Simulation summary

At the r2SCAN level, cubic lanthanum oxide (space group #206) shows a ρ<sub>calc</sub> of 5.87 g/cc and a cohesive energy per atom of 6.96 eV atom⁻¹. Measurements on La2O3 (Ia-3) find a density of 5.898 g/cm³ (cubic). Measurements on La2O3 (P-3m1) find a cohesive energy of 7.03 eV per atom (with the zero-point motion left in, extrapolated to 0 K, from enthalpies of formation and atomisation).

At the r2SCAN level, Au<sub>7</sub>CdAl<sub>2</sub> (space group #139) shows a ρ<sub>calc</sub> of 14.06 g/cc, a signed distance to the hull of all other phases (positive above) of 5 meV atom⁻¹, a cohesive energy per atom of 3.47 eV atom⁻¹ and a density of states at the Fermi level of 0.29 per eV per atom.

According to r²SCAN+rVV10, Sr8P5F (space group P1) has a ρ<sub>calc</sub> of 3.70 g/cc, a signed distance to the hull of all other phases (positive above) of 36 meV atom⁻¹ and a cohesive energy per atom of 4.01 eV atom⁻¹.

At the r²SCAN+rVV10 level, Zr<sub>2</sub>Ag (space group #139) shows a ρ<sub>calc</sub> of 7.63 g/cc, a signed distance to the hull of all other phases (positive above) of -13 meV atom⁻¹, a cohesive energy per atom of 5.14 eV atom⁻¹ and a density of states at the Fermi level of 0.52 per eV per atom.

According to r²SCAN+rVV10, ScAgSn (space group #46) has a ρ<sub>calc</sub> of 7.17 g/cc, a signed distance to the hull of all other phases (positive above) of 6 meV atom⁻¹, a cohesive energy per atom of 4.13 eV atom⁻¹ and a density of states at the Fermi level of 0.19 per eV per atom.

At the r²SCAN+rVV10 level, NaSbTe<sub>2</sub> (space group #166) shows a ρ<sub>calc</sub> of 5.36 g/cc, a signed distance to the hull of all other phases (positive above) of -30 meV atom⁻¹ and a cohesive energy per atom of 2.77 eV atom⁻¹. In experiments on NaSbTe2 (cubic, Fm-3m), the density is 5.24 g/cm³ (X-ray density, metastable, quenched).

According to r2SCAN, YMgAu (space group #189) has a ρ<sub>calc</sub> of 7.61 g/cc, a signed distance to the hull of all other phases (positive above) of -37 meV atom⁻¹, a cohesive energy per atom of 3.82 eV atom⁻¹ and a density of states at the Fermi level of 0.70 per eV per atom.

According to rev-vdW-DF2, ScSeBr (space group #59) has a ρ<sub>calc</sub> of 4.24 g/cc and a signed distance to the hull of all other phases (positive above) of 4 meV atom⁻¹.

At the r²SCAN+rVV10 level, SiNF (space group Pmn21) shows a ρ<sub>calc</sub> of 3.01 g/cc, a signed distance to the hull of all other phases (positive above) of 13 meV atom⁻¹ and a cohesive energy per atom of 5.71 eV atom⁻¹.

According to r²SCAN+rVV10, Ba<sub>2</sub>TeF<sub>2</sub> (space group #139) has a ρ<sub>calc</sub> of 5.54 g/cc, a signed distance to the hull of all other phases (positive above) of -21 meV atom⁻¹ and a cohesive energy per atom of 5.15 eV atom⁻¹.

According to r²SCAN+U, Sr<sub>16</sub>Mn<sub>7</sub>RhMo<sub>8</sub>O<sub>48</sub> (space group #1) has a ρ<sub>calc</sub> of 5.57 g/cc and a signed distance to the hull of all other phases (positive above) of 17 meV atom⁻¹.

According to r2SCAN, AgMg<sub>15</sub>Si<sub>16</sub>O<sub>48</sub> (space group #35) has a ρ<sub>calc</sub> of 4.26 g/cc, a signed distance to the hull of all other phases (positive above) of 263 meV atom⁻¹ and a cohesive energy per atom of 5.73 eV atom⁻¹.

At the r²SCAN+U level, LiNiNbO<sub>4</sub> (space group #95) shows a ρ<sub>calc</sub> of 4.78 g/cc and a signed distance to the hull of all other phases (positive above) of 44 meV atom⁻¹.

At the r²SCAN+rVV10 level, SnTaS<sub>2</sub> (space group #194) shows a ρ<sub>calc</sub> of 7.29 g/cc, a signed distance to the hull of all other phases (positive above) of -19 meV atom⁻¹, a cohesive energy per atom of 5.46 eV atom⁻¹ and a density of states at the Fermi level of 0.24 per eV per atom. In experiments on it, the density is 7.31 g/cm³ (density from cell, neutron powder diffraction).

At the r²SCAN+rVV10 level, Ag<sub>2</sub>HgSnSe<sub>3</sub>S (space group #8) shows a ρ<sub>calc</sub> of 6.27 g/cc, a signed distance to the hull of all other phases (positive above) of 24 meV atom⁻¹ and a cohesive energy per atom of 2.98 eV atom⁻¹.

At the r²SCAN+rVV10 level, AgCd2GaTe2S2 (space group Fmm2) shows a ρ<sub>calc</sub> of 5.46 g/cc, a signed distance to the hull of all other phases (positive above) of 61 meV atom⁻¹ and a cohesive energy per atom of 3.02 eV atom⁻¹.

According to r²SCAN+rVV10, TlIn<sub>2</sub>GaTe<sub>4</sub> (space group #23) has a ρ<sub>calc</sub> of 6.71 g/cc, a signed distance to the hull of all other phases (positive above) of 46 meV atom⁻¹ and a cohesive energy per atom of 2.99 eV atom⁻¹.

At the r2SCAN level, h-ditungsten trinitride shows a ρ<sub>calc</sub> of 11.80 g/cc, a signed distance to the hull of all other phases (positive above) of 376 meV atom⁻¹, a cohesive energy per atom of 6.25 eV atom⁻¹ and a density of states at the Fermi level of 0.37 per eV per atom.

According to r²SCAN+rVV10, MgNi2 (space group Fd-3m) has a ρ<sub>calc</sub> of 6.20 g/cc, a signed distance to the hull of all other phases (positive above) of 5 meV atom⁻¹, a cohesive energy per atom of 4.02 eV atom⁻¹ and a density of states at the Fermi level of 0.81 per eV per atom.

At the r2SCAN level, YPd<sub>2</sub>Zn<sub>9</sub> (space group #141) shows a ρ<sub>calc</sub> of 7.94 g/cc, a signed distance to the hull of all other phases (positive above) of 18 meV atom⁻¹, a cohesive energy per atom of 2.51 eV atom⁻¹ and a density of states at the Fermi level of 0.44 per eV per atom.

According to r2SCAN, NaRe<sub>3</sub>As<sub>2</sub> (space group #12) has a ρ<sub>calc</sub> of 10.95 g/cc, a signed distance to the hull of all other phases (positive above) of -11 meV atom⁻¹, a cohesive energy per atom of 5.12 eV atom⁻¹ and a density of states at the Fermi level of 0.32 per eV per atom.

According to r2SCAN, TcMo4Ti3Cu24Se32 (space group I-42m, tetragonal) has a ρ<sub>calc</sub> of 5.50 g/cc, a signed distance to the hull of all other phases (positive above) of 10 meV atom⁻¹, a cohesive energy per atom of 3.88 eV atom⁻¹ and a density of states at the Fermi level of 0.26 per eV per atom.

According to r2SCAN, Co3Ni12Si32 (space group Im-3m) (no spin) has a ρ<sub>calc</sub> of 4.84 g/cc, a cohesive energy per atom of 5.01 eV atom⁻¹ and a density of states at the Fermi level of 0.242 per eV per atom.

According to r2SCAN, Sc<sub>16</sub>Mg<sub>32</sub>Cu<sub>16</sub>N (space group #123) (non-spin-polarized) has a ρ<sub>calc</sub> of 3.36 g/cc, a cohesive energy per atom of 3.01 eV atom⁻¹ and a density of states at the Fermi level of 0.682 per eV per atom.